Computed values

SnHg₄Se₅ (#139) | MACE-MPA-0 (machine-learned potential) | volume per atom: 25.2 A^3/atom
Ag₅CuPt₂La₄ (#42) | GGA-PBEsol | volume per atom: 22.7 A^3/atom
GeO₂ (#1) | GLLB-SC | calculated smallest valence-to-conduction band gap at the same k-point: 6.880 eV [observed: GeO2 (rutile, P42/mnm): band gap = 4.68 eV (10 K, optical absorption)]
HfN (P-62m) | DFT-LDA | ΔEf: -1.89 eV/atom [observed: HfN (B1, Fm-3m): formation enthalpy = -88.2 kcal/mol (298 K)]
SnAu₂Cu₃ (#12) | r²SCAN (remark: doubtful: the cells may differ in a second way, such as a distortion that only some of them made, so their differences needn't come from the stated change) | highest phonon frequency at q = 0 for the cell used in the calculation: 188.7 1/cm
Ag2TeI4 (I4/m), +1.6% biaxial strain in the (100) plane | GGA-PBEsol | volume per atom: 35.5 A^3/atom
Zr2NbRh (P4/mmm), on the lattice of Zr2NbAu | SCAN | density of states within about 0.2 eV of the Fermi energy: 1.119 states/eV per atom | mean Fermi speed: 3.521 10⁵ m/s
Cs₂RbAs (#225) | TASK | effective mass of electrons: 0.50 m_e